Simulation summary

rhombohedral AgIrS$_{2}$ in R$\bar{3}$m / MACE-MPA-0 (machine-learned potential) / elastic constant C$_{44}$ 7.42 GPa / ν$_{VRH}$ 0.383
tetragonal ordered MgSe$_{0.5}$Te$_{0.5}$ in P4/mmm / PET-MAD-S 1.6 (machine-learned potential) / elastic constant C$_{44}$ 35.93 GPa / ν$_{VRH}$ 0.224 / aggregate compressional wave velocity V$_{P}$ 4.770 km s⁻¹ / polycrystalline shear wave velocity 2.843 km s⁻¹ / elastic Debye temperature θ$_{D}$ 327.1 K
rhombohedral BeCd$_{2}$Mg$_{2}$Te$_{5}$ in R3m / PET-OMAD-S (machine-learned potential) / elastic constant C$_{44}$ 11.86 GPa / ν$_{VRH}$ 0.345 / aggregate compressional wave velocity V$_{P}$ 3.456 km s⁻¹ / polycrystalline shear wave velocity 1.681 km s⁻¹ / elastic Debye temperature θ$_{D}$ 178.3 K
cubic FePd$_{7}$ in Fm$\bar{3}$m / PBEsol / elastic constant C$_{44}$ 100.9 GPa / maximum local spin moment 3.397 μ_B / ν$_{VRH}$ 0.341 / aggregate compressional wave velocity V$_{P}$ 5.062 km s⁻¹ / polycrystalline shear wave velocity 2.488 km s⁻¹ / elastic Debye temperature θ$_{D}$ 342.6 K
tetragonal BaScZn in P4/mmm / PET-MAD-S 1.6 (machine-learned potential) / elastic constant C$_{44}$ 19.97 GPa / ν$_{VRH}$ 0.276 / aggregate compressional wave velocity V$_{P}$ 3.425 km s⁻¹ / polycrystalline shear wave velocity 1.905 km s⁻¹ / elastic Debye temperature θ$_{D}$ 204.9 K
hexagonal WP (tungsten monophosphide) in P$\bar{6}$m2 / PET-OMAD-S (machine-learned potential) / elastic constant C$_{44}$ 188.4 GPa / frequency of the highest optical mode at Γ in the computed cell 405.3 cm^-1 / ν$_{VRH}$ 0.282 / aggregate compressional wave velocity V$_{P}$ 5.723 km s⁻¹ / polycrystalline shear wave velocity 3.153 km s⁻¹ / elastic Debye temperature θ$_{D}$ 431.6 K; vs observed: WP (Pnma): Debye temperature = 472 K (single crystal, calorimetric, low-temperature specific heat)
tetragonal Ba$_{2}$O$_{4}$V in I4/mmm / HSE03 / elastic constant C$_{44}$ 37.40 GPa / maximum local spin moment 0.843 μ_B / ν$_{VRH}$ 0.273 / aggregate compressional wave velocity V$_{P}$ 5.251 km s⁻¹ / polycrystalline shear wave velocity 2.936 km s⁻¹ / elastic Debye temperature θ$_{D}$ 394.0 K
trigonal BaCdO$_{2}$ in P3$_{1}$21 / MACE-MPA-0 (machine-learned potential) / elastic constant C$_{44}$ 13.72 GPa / ν$_{VRH}$ 0.398 / aggregate compressional wave velocity V$_{P}$ 3.900 km s⁻¹ / polycrystalline shear wave velocity 1.605 km s⁻¹ / elastic Debye temperature θ$_{D}$ 197.4 K
Ga2AsTe in R-3m / PET-MAD-S 1.6 (machine-learned potential) / elastic constant C$_{44}$ 36.40 GPa / ν$_{VRH}$ 0.271 / aggregate compressional wave velocity V$_{P}$ 4.125 km s⁻¹ / polycrystalline shear wave velocity 2.310 km s⁻¹ / elastic Debye temperature θ$_{D}$ 274.7 K
trigonal ordered HfTa$_{0.5}$Nb$_{0.5}$N$_{2}$ in P3m1 / MACE-MPA-0 (machine-learned potential) / elastic constant C$_{44}$ 156.9 GPa / ν$_{VRH}$ 0.273 / aggregate compressional wave velocity V$_{P}$ 6.474 km s⁻¹ / polycrystalline shear wave velocity 3.615 km s⁻¹ / elastic Debye temperature θ$_{D}$ 536.1 K
cubic CuInIrZr in F$\bar{4}$3m / PBEsol / elastic constant C$_{44}$ 73.30 GPa / ν$_{VRH}$ 0.388 / aggregate compressional wave velocity V$_{P}$ 4.418 km s⁻¹ / polycrystalline shear wave velocity 1.893 km s⁻¹ / elastic Debye temperature θ$_{D}$ 249.6 K
hexagonal AlAuCu$_{6}$ in P$\bar{6}$m2 / PBEsol / elastic constant C$_{44}$ 39.78 GPa / ν$_{VRH}$ 0.361 / aggregate compressional wave velocity V$_{P}$ 4.740 km s⁻¹ / polycrystalline shear wave velocity 2.208 km s⁻¹ / elastic Debye temperature θ$_{D}$ 319.4 K
Cs2Rb2OBr2 in I4/mmm / PBEsol / elastic constant C$_{44}$ 2.46 GPa / ν$_{VRH}$ 0.313
tetragonal Hf$_{2}$InZr$_{3}$ in P4/mmm / PET-OMat-S (machine-learned potential) / elastic constant C$_{44}$ 56.36 GPa / ν$_{VRH}$ 0.321 / aggregate compressional wave velocity V$_{P}$ 3.793 km s⁻¹ / polycrystalline shear wave velocity 1.948 km s⁻¹ / elastic Debye temperature θ$_{D}$ 228.8 K
In2S2Se in R-3m / LDA / elastic constant C$_{44}$ 17.86 GPa / ν$_{VRH}$ 0.264 / directional harmonic mean hole mass ⟨1/m$_{h}$*⟩⁻¹ 0.844 m0
hexagonal AgCuSr in P$\bar{6}$m2 / PET-OMat-S (machine-learned potential) / elastic constant C$_{44}$ 21.84 GPa / ν$_{VRH}$ 0.311 / aggregate compressional wave velocity V$_{P}$ 3.327 km s⁻¹ / polycrystalline shear wave velocity 1.743 km s⁻¹ / elastic Debye temperature θ$_{D}$ 199.2 K
ZrNbRuC in P63mc / MACE-MPA-0 (machine-learned potential) / elastic constant C$_{44}$ 32.50 GPa / ν$_{VRH}$ 0.367 / aggregate compressional wave velocity V$_{P}$ 5.698 km s⁻¹ / polycrystalline shear wave velocity 2.615 km s⁻¹ / elastic Debye temperature θ$_{D}$ 356.9 K
trigonal AsIn$_{6}$P$_{4}$Sb in P3m1 / PET-OMAD-S (machine-learned potential) / elastic constant C$_{44}$ 22.62 GPa / ν$_{VRH}$ 0.303 / H$_{V}$ (empirical estimate) 3.825 GPa / aggregate compressional wave velocity V$_{P}$ 4.185 km s⁻¹ / polycrystalline shear wave velocity 2.223 km s⁻¹ / elastic Debye temperature θ$_{D}$ 245.8 K
rhombohedral Ba$_{2}$BrP in R$\bar{3}$m / PET-OMat-S (machine-learned potential) / elastic constant C$_{44}$ 14.06 GPa / ν$_{VRH}$ 0.255 / aggregate compressional wave velocity V$_{P}$ 3.268 km s⁻¹ / polycrystalline shear wave velocity 1.874 km s⁻¹ / elastic Debye temperature θ$_{D}$ 183.7 K
tetragonal ordered Mg$_{0.25}$Hg$_{0.75}$S in I$\bar{4}$2m / PET-OMat-S+D3(BJ) (machine-learned potential) / elastic constant C$_{44}$ 25.63 GPa / ν$_{VRH}$ 0.362 / aggregate compressional wave velocity V$_{P}$ 3.568 km s⁻¹ / polycrystalline shear wave velocity 1.658 km s⁻¹ / elastic Debye temperature θ$_{D}$ 190.3 K
hexagonal HfSe in P$\bar{6}$m2 / PET-OMAD-S (machine-learned potential) / elastic constant C$_{44}$ 130.0 GPa / ν$_{VRH}$ 0.228 / aggregate compressional wave velocity V$_{P}$ 4.768 km s⁻¹ / polycrystalline shear wave velocity 2.830 km s⁻¹ / elastic Debye temperature θ$_{D}$ 350.9 K
rhombohedral BaInRhSn in R3m / PET-OMat-S (machine-learned potential) / elastic constant C$_{44}$ 20.68 GPa / ν$_{VRH}$ 0.337 / aggregate compressional wave velocity V$_{P}$ 3.357 km s⁻¹ / polycrystalline shear wave velocity 1.663 km s⁻¹ / elastic Debye temperature θ$_{D}$ 180.7 K
YHfPt4Si2 in P-6m2 / PET-OMat-S (machine-learned potential) / elastic constant C$_{44}$ 72.31 GPa / ν$_{VRH}$ 0.334 / aggregate compressional wave velocity V$_{P}$ 4.281 km s⁻¹ / polycrystalline shear wave velocity 2.138 km s⁻¹ / elastic Debye temperature θ$_{D}$ 274.7 K
tetragonal Ag$_{2}$Ni$_{3}$Zn in P4/mmm / PET-OMat-S (machine-learned potential) / elastic constant C$_{44}$ 86.53 GPa / ν$_{VRH}$ 0.373 / aggregate compressional wave velocity V$_{P}$ 4.421 km s⁻¹ / polycrystalline shear wave velocity 1.991 km s⁻¹ / elastic Debye temperature θ$_{D}$ 281.2 K